Compound & Space group & Case & Theory & Remark & Result & experiment \\
\hline
(001) As1 Fe1 S1 surface & P2$_{1}$/c, no. 14 & 10.7 Å thick layer & DFT (PBE) & doubtful & calculated energy band gap 0.00 eV & bulk As1 Fe1 S1 (P21/c): band gap = 0.78 eV \\
sphalerite (ZnS) & - & (110) slab, 9.5 Å thick layer & DFT (PBEsol) & - & surface energy σ 0.53 J m-2 & - \\
rutile RuO$_{2}$ & - & Ga-for-Ru substitution (GaRu), 1 out of 8 & DFT (PBEsol) & - & ΔE$_{sub}$ -1.41 eV & - \\
SrIn2Al2 & Imm2 & (100) surface, 7.1 Å film & DFT (PBE) & - & calculated energy band gap 0.00 eV & - \\
(10$\bar{1}$0) wurtzite InP surface & P6$_{3}$mc, no. 186 & 14.4 Å thick layer & DFT (PBEsol) & - & calculated lowest direct bandgap 0.925 eV & InP (P63mc): band gap = 1.42 eV (nanostructure, 300 K, photoluminescence) \\
tetragonal CsHF$_{2}$ & I4/mcm, no. 140 & Ba-for-Cs substitution (BaCs), 1 out of 8 & DFT (PBE) & - & ΔE$_{sub}$ 0.73 eV & - \\
Co1 Ni3 Si8 & Pm$\bar{3}$m, no. 221 & - & DFT (PBEsol) & - & density of electronic states g(E) within roughly 0.4 eV on either side of the Fermi level 0.209 states/eV per atom & - \\
(11$\bar{2}$0) ordered Mg$_{0.5}$Zn$_{0.5}$Se surface & R3m, no. 160 & 6.1 Å thick layer & PBEsol+D3(BJ) & - & ionisation energy 5.82 eV & - \\